Computed values

1. hexagonal barium cobaltite: PBE maximum atomic magnetic moment μ_max 0.76 μB, magnetisation μ0M 0.17 T, unsigned degree of spin polarisation at EF 100 %, energy gain of the FM state over the most stable alternative spin configuration 0.0 meV per magnetic atom [measured: ordered moment 0.53 μB (hexagonal, chains of face-sharing CoO6 octahedra, for Co, neutron powder diffraction)]
2. Ta3ReNi2Si3 (Amm2): r2SCAN (remark: the magnetic order is undecided) maximum atomic magnetic moment μ_max 0.19 μB, magnetisation μ0M 0.02 T, unsigned degree of spin polarisation at EF 10 %, energy gain of the FM state over the most stable alternative spin configuration 1.3 meV per magnetic atom
3. Ba1 La1 Ni1 O6 Tc1 (No. 1): r²SCAN+U maximum atomic magnetic moment μ_max 1.69 μB, magnetisation μ0M 0.00 T, energy gain of the FM state over the most stable alternative spin configuration -5 meV per magnetic atom
4. Ni1 O6 Po1 Sr2 (No. 12): r²SCAN+U maximum atomic magnetic moment μ_max 1.65 μB, magnetisation μ0M 0.00 T, energy gain of the FM state over the most stable alternative spin configuration -44 meV per magnetic atom
5. KPdCrF6 (R3): r2SCAN maximum atomic magnetic moment μ_max 2.46 μB, magnetisation μ0M 0.44 T, energy gain of the FM state over the most stable alternative spin configuration 17 meV per magnetic atom
6. lanthanum manganese oxide La2Mn3O9 (No. 164): r2SCAN maximum atomic magnetic moment μ_max 2.38 μB, magnetisation μ0M 0.00 T, energy gain of the FM state over the most stable alternative spin configuration -107 meV per magnetic atom
7. Cr1 F6 K2 Sb1 (No. 166): r²SCAN+U maximum atomic magnetic moment μ_max 2.44 μB, magnetisation μ0M 0.03 T
8. GdBO3 (P21/c): PBE maximum atomic magnetic moment μ_max 6.79 μB, magnetisation μ0M 0.00 T, energy gain of the FM state over the most stable alternative spin configuration -2.7 meV per magnetic atom [measured: GdBO3 (C2/c): saturation moment per atom 1.32 μB (powder, 2 K, magnetisation saturated in 9 T)]
9. Bi1 F1 Ni2 Sc1 Y4 (No. 140): r2SCAN (remark: the magnetic order is undecided) maximum atomic magnetic moment μ_max 0.27 μB, magnetisation μ0M 0.14 T, unsigned degree of spin polarisation at EF 16 %, energy gain of the FM state over the most stable alternative spin configuration 1.4 meV per magnetic atom
10. Th-Ni compound Th2Ni17 (No. 166): r2SCAN maximum atomic magnetic moment μ_max 0.59 μB, magnetisation μ0M 0.35 T, unsigned degree of spin polarisation at EF 67 %, energy gain of the FM state over the most stable alternative spin configuration 24 meV per magnetic atom
11. tantalum manganese iron arsenide Ta3Mn2Fe2As (No. 99): r2SCAN maximum atomic magnetic moment μ_max 1.50 μB, magnetisation μ0M 0.19 T, unsigned degree of spin polarisation at EF 79 %, energy gain of the FM state over the most stable alternative spin configuration 10.2 meV per magnetic atom
12. Eu-Hg compound Eu3Hg2 (No. 127): r2SCAN maximum atomic magnetic moment μ_max 7.13 μB, magnetisation μ0M 1.66 T, unsigned degree of spin polarisation at EF 43 %, energy gain of the FM state over the most stable alternative spin configuration 15 meV per magnetic atom